Calculated properties

When cesium cadmium bromide (Pm3̄m) is calculated with DFT (r2SCAN), the formation energy per atom is -1.5 eV/atom. Measurements on CsCdBr3 (P63/mmc) find a formation enthalpy of -743 kJ/mol (powder, 298.1 K, solution calorimetry). We ran r2SCAN+U on AlMo7Si15PO48 (P1) and found that its formation energy per atom is -2.7 eV/atom. We ran DFT (r2SCAN) on MnCr₂GeC₆Te₂ (P3m1) and found that its formation energy per atom is -0.1 eV/atom. We ran r2SCAN+U on Mo₂Al₄O₉ (P3̄c1) and found that its formation energy per atom is -2.8 eV/atom. We ran DFT (r2SCAN) on YNiGa2 (Cmcm) and found that its formation energy per atom is -0.7 eV/atom. We ran DFT (r2SCAN) on Cr₁₆Bi₂PbAg₄SrO₅₆ (I4) and found that its formation energy per atom is -1.6 eV/atom. When lithium stannate (Fddd) is calculated with DFT (r2SCAN), the formation energy per atom is -2.1 eV/atom. When Rb₂AsSe₂ (C2/m) is calculated with HSE06+D3, the formation energy per atom is -0.9 eV/atom. We ran DFT (r2SCAN) on Cs2Ca4SiAs2 (I4/mmm) and found that its formation energy per atom is -0.9 eV/atom. When CrAg₅F₈ (P2₁/c) is calculated with DFT (r2SCAN), the formation energy per atom is -1.7 eV/atom. We ran DFT (r2SCAN) on Zn₇Mo₁₅TcO₅₆P (P1) and found that its formation energy per atom is -2.0 eV/atom. We ran DFT (r2SCAN) on Ag₃O₅S (Cc) and found that its formation energy per atom is -0.7 eV/atom. When Ni2GaSi3 (P42/mcm) is calculated with DFT (r2SCAN), the formation energy per atom is -0.4 eV/atom. We ran DFT (r2SCAN) on CuTi₄O₂ (Cmcm) and found that its formation energy per atom is -1.7 eV/atom. When Be₂SiC₂ (P4̄m2) is calculated with DFT (r2SCAN), the formation energy per atom is -0.1 eV/atom. When Ca2Si3O8 (P21/c) is calculated with HSEsol, the formation energy per atom is -3.1 eV/atom. When Ac4O3(O2)3 (R3c) (no spin) is calculated with hybrid DFT (HSE06), the formation energy per atom is -2.5 eV/atom. When Sc₂SbSe (Pmmn) is calculated with DFT (r2SCAN), the formation energy per atom is -1.5 eV/atom. When MoTiNa₂O₆ (C2) is calculated with DFT (r2SCAN), the formation energy per atom is -2.5 eV/atom. We ran DFT (r2SCAN) on SnMo₂Ta (P4/nmm) (NSP calculation) and found that its formation energy per atom is 0.0 eV/atom. When Ni₄SrB (Pnma) is calculated with DFT (r2SCAN), the formation energy per atom is -0.2 eV/atom. We ran DFT (r2SCAN) on CdLaAsO (R3̄m) and found that its formation energy per atom is -2.0 eV/atom. We ran r2SCAN+rVV10 on MgGe₂Si₆Se₂ (P3̄m1) and found that its formation energy per atom is -0.3 eV/atom. We ran r2SCAN+rVV10 on CaSr₃Se₄ (Cmmm) and found that its formation energy per atom is -2.4 eV/atom.